Within PBEsol, minrecordite CaZnC₂O₆ is found to have a hole mass (harmonic mean over directions) of 2.200 m_e.

Within r2SCAN, zinc(II) selenide is found to have a volume of 22.5 Å³ per atom. Measurements on it find a volume of 22.55 Å³/atom (diffraction).

Within LDA, KTiSe₂ (R3m) ((0001) plane strained biaxially by -4.5%, remaining dimensions unchanged) is found to have a density of states within about 0.2 eV of the Fermi level of 0.614 states/eV per atom, a mean Fermi velocity of 3.095 10⁵ m/s and a largest spin moment on one atom of 0.000 μB.

Within PBE, CsCl-type ruthenium monoaluminide (+3% (001) biaxial strain) is found to have a density of states within about 0.2 eV of the Fermi level of 0.819 states/eV per atom, a mean Fermi velocity of 5.347 10⁵ m/s, an energy relative to the unstrained cell of 24.06 meV/atom and a mean in-plane stress, positive in tension of 9.137 GPa.

Within HSE06@PBE, HfSnS2Se2 (P3m1) (-1% biaxial strain in the (0001) plane) is found to have a calculated band gap of 0.82 eV.

Within vdW-DF-C09, barium aluminum tantalate (P4/mmm) (-1% (100) biaxial strain) is found to have a mean electron effective mass of 0.40 electron masses.

Within PBEsol, GaAlSb2 (P3m1) (-1.5% uniaxial strain along [11-20]) is found to have a volume of 28.7 Å³ per atom.

Within LAK, Pb2SnNb3O9 (P-3m1) is found to have a density of states within about 0.4 eV of the Fermi level of 0.357 states/eV per atom.

PbIn₂O₄ (Ama2) was studied in PBEsol, where its formation energy equals -1.34 eV per atom.

zinc-blende AlP (F-43m) was studied in PBEsol, where its mean electron effective mass equals 0.32 electron masses.

Within PBE+D3(BJ), ZrWSe₂Te₂ (P2/m) is found to have a mean distance from the W site to its 6 nearest neighbours of 2.702 Å.

BiPb₂NbO₆ (Pmm2) was studied in r2SCAN, where its formation energy equals -1.82 eV per atom.